DFT results

Calculations on YAgSi (P-6m2) with AM05 yield a volume of 20 Å³/atom.

With MS2, we obtain for Rb2Na2STe (P4mm) (remark: doubtful: it includes the strain energy of another functional's geometry) a formation energy of -1.1 eV/atom.

Calculations on LiInF4 (Cmmm) with PBEsol+SOC yield a hole mass (harmonic mean over directions) of 1.721 m_e.

With HSE06, we obtain for RuNi4Al5 (P4/mmm) (remark: doubtful: it includes the strain energy of another functional's geometry) a formation energy of -0.8 eV/atom.

Calculations on Fr4ClBr3 (Pm-3m) with PBEsol yield a calculated smallest direct gap of 3.850 eV.

Calculations on Al3GaO4 (P1) (-2.4% uniaxial strain along [001]) with HSE12 yield a calculated smallest direct gap of 4.061 eV.

Calculations on CdAt2 (I-42d) with PBEsol yield a mean electron effective mass of 0.15 m_e.

Calculations on GeHfO3 (R3m) with HSE06 yield a calculated smallest direct gap of 4.776 eV.

Calculations on Cs2SrMnBr6 (Fm-3m) with MACE-MPA-0 (machine-learned potential) yield a volume of 38 Å³/atom.

Calculations on Ga2Al3N5 (R3m) with GW (G0W0@r2SCAN) yield a calculated smallest direct gap of 4.516 eV. Experimentally, Al0.6Ga0.4N (alloy, wurtzite, P63mc) has a band gap of 4.72 eV (film, 295 K, optical transmission).

With vdW-DF2, we obtain for SrMg2Ag4 (I4/mmm) a volume of 23 Å³/atom.

Calculations on Lu3Ni2O6 (I4/mmm) with vdW-DF-cx yield a density of states within about 0.4 eV of the Fermi level of 0.257 states/eV per atom.

Calculations on Cr2Ta2C3 (C2/m) with PET-OMat-S (machine-learned potential) yield a lowest optical phonon at the zone centre (negative if imaginary) of 134.1 cm⁻¹.

Calculations on ZnZrNi2 (P4/mmm) (on the lattice of MgZrNi2) with HSE06 yield a calculated band gap of 0.0 eV.

Calculations on InGa2AlP4 (P3m1) with PBEsol (remark: doubtful) yield a lattice thermal conductivity along the c axis at 300 K of 23.08 W/(m K).

With PBEsol, we obtain for MgPb2SnSe4 (C2/m) (at 2 GPa) a lowest optical phonon at the zone centre (negative if imaginary) of 50.84 cm⁻¹.

Calculations on Fe2AlGe (Fm-3m) with RPA@PBEsol (remark: doubtful: it includes the strain energy of another functional's geometry) yield a formation energy of -0.1 eV/atom.

Calculations on LaVO4 (I41/a) with PBEsol yield a lowest optical phonon at the zone centre (negative if imaginary) of 104.1 cm⁻¹, a mean lattice thermal conductivity at 300 K of 4.620 W/(m K), a lattice thermal conductivity across the c axis at 300 K of 5.004 W/(m K), a lattice thermal conductivity along the c axis at 300 K of 3.853 W/(m K) and a mean lattice thermal conductivity at 300 K with a single isotope of each element of 4.623 W/(m K).

Calculations on Al2CO (P-4m2) with HSE06 yield a mean electron effective mass of 0.28 m_e.

With PBEsol, we obtain for Zr2ZnN (R-3m) a bulk modulus of 135 GPa.

Calculations on BaSrSb2O4Cl2 (Amm2) with r²SCAN yield a static dielectric constant of 11.

Calculations on Ca2Si (Fm-3m) with r²SCAN yield a volume of 31 Å³/atom.

Calculations on RuPtCuAl3 (I4/mmm) with PET-MAD-S 1.6 (machine-learned potential) yield a formation energy of -0.7 eV/atom.

With optB88-vdW, we obtain for RhCu2Ag2 (C2/m) a calculated band gap of 0.0 eV.

Calculations on MgZnGa4O8 (F-43m) with PBEsol (remark: doubtful) yield a hole mass (harmonic mean over directions) of 2.356 m_e.

Calculations on Mn2CoGe (F-43m) (+1.5% uniaxial strain along [001]) with MS-PBEl yield a calculated band gap of 0.0 eV.

Calculations on Rb2SnF2Cl4 (C2/m) with HSE06 yield a formation energy of -2.0 eV/atom.

With r²SCAN, we obtain for GeSi5C5Sn (P3m1) (+1.6% biaxial strain in the (0001) plane) a volume of 13 Å³/atom.

Calculations on TaTiSi2 (Amm2) with PBEsol (remark: without LO-TO splitting) yield a highest zone-center phonon frequency of 466 cm-1.

With HSE06+D3(BJ), we obtain for TaSnSSe3 (P3m1) (+4.5% shear strain between [11-20] and [1-100]) a density of states within about 0.2 eV of the Fermi level of 0.265 states/eV per atom, an energy relative to the unstrained cell of 7.146 meV/atom and a shear stress of 2.457 GPa.

Calculations on Ti4C2PS (P-6m2) with SOGGA11 yield a formation energy of -1.3 eV/atom.

With WC, we obtain for Na2BaS2 (I4/mmm) a volume of 24 Å³/atom.